Within PBEsol+D3(BJ), potassium chloride (KCl) is found to have a theoretical Eg of 5.34 eV. As measured, it has a band gap of 8.4 eV (direct).
Within HSE06@PBE, AlBN2 (space group C2/m) (pressurized to 1.5 GPa) is found to have a theoretical Eg of 4.37 eV.
Pb2FeNbO6 (space group P4/mmm) (under biaxial strain of -1.2% in the (001) plane) was studied in PBE (remark: not the ground state), where its theoretical Eg equals 0.00 eV. As measured, unstrained PbFe0.5Nb0.5O3 (perovskite, Cm) has a band gap of 2.55 eV (powder, UV-Vis spectroscopy).
rock-salt PbTe (space group Fm-3m) (-1% uniaxial strain along [001]) was studied in GW (G0W0@PBE), where its theoretical Eg equals 1.14 eV. As measured, unstrained PbTe (cubic, Fm-3m) has a band gap of 0.31 eV (298 K).
Within AM05, FePd (space group Pm-3m) (at 1.5 GPa) (remark: not the ground state) is found to have a theoretical Eg of 0.00 eV.
Within RPBE, ordered HgSe0.2Te0.8 (space group Cm) (under biaxial strain of +0.5% in the (001) plane) is found to have a theoretical Eg of 0.00 eV.
ordered Mg0.2Zn0.8O (space group I-4m2) (under biaxial strain of +3% in the (110) plane) was studied in PBEsol, where its theoretical Eg equals 0.85 eV. In the lab, Mg0.2Zn0.8O (alloy, wurtzite, P63mc) shows an optical gap of 3.75 eV (film, 300 K, nominal composition, Mg fraction 0.1725 by EDX, Tauc plot of absorption).
RbAu3AsI (space group P3m1) was studied in PBE, where its theoretical Eg equals 0.33 eV.
Within PBEsol, In2AlGaO6 (space group R3) ([1-100], [0001] shear strain component = +0.75%) is found to have a theoretical Eg of 2.12 eV.
SnGeS2 (space group Pmn21) (at 2 GPa) was studied in PBEsol0, where its theoretical Eg equals 1.89 eV.
Within LDA, AlB3As4 (space group Pmm2) (pressurized to 1.5 GPa) (remark: doubtful: so small a gap may close between the k-points) is found to have a theoretical Eg of 0.03 eV.
Within r2SCAN+rVV10, ordered W0.5Mo0.5S2 (space group P-6m2) (-1.2% [11-20] uniaxial strain) is found to have a theoretical Eg of 0.90 eV. Experimentally, unstrained W0.5Mo0.5S2 (alloy, P63/mmc) has a band gap of 1.4 eV (photoluminescence at ambient conditions).